Crystal, Space group, experiment, Functional, V/N [A^3/atom]
HgMg₁₆Sr₇O₂₄, Fmm2, -, PBE0, 12
ZrZnN₂, I4₁/amd, -, r2SCAN, 12
TaGd₃O₇, Cmcm, -, r2SCAN, 14
FeMn₂Sr₈N₈, C2/m, -, r2SCAN, 19
Ag₃Pd₂Y₃, Cmcm, -, r2SCAN+rVV10, 21
ZnNi₃La₂, Fmmm, -, r2SCAN, 20
zircon-type DyAsO₄, -, volume = 13.10 Å³/atom (diffraction), r2SCAN, 13
HfBa₂O₄, Pbam, -, r2SCAN+rVV10, 17
Rh2MnSb, I4/mmm, -, r2SCAN, 15
Rh₁₃Ru₃, Amm2, -, r2SCAN, 14
Y4N3, R-3m, -, r2SCAN, 17
monoclinic Nb6C5, C2/m, volume = 12.00 Å³/atom (diffraction), r2SCAN+rVV10, 12
Pd₄BaCs₇I₂₄, Fmm2, -, HSEsol, 40
NiYSb, F-43m, volume = 20.96 Å³/atom (diffraction), r2SCAN+rVV10, 21
NbSiAs, P4/nmm, volume = 16.04 Å³/atom (diffraction), r2SCAN, 16
W₂Nb₅, I4/mmm, -, r2SCAN, 17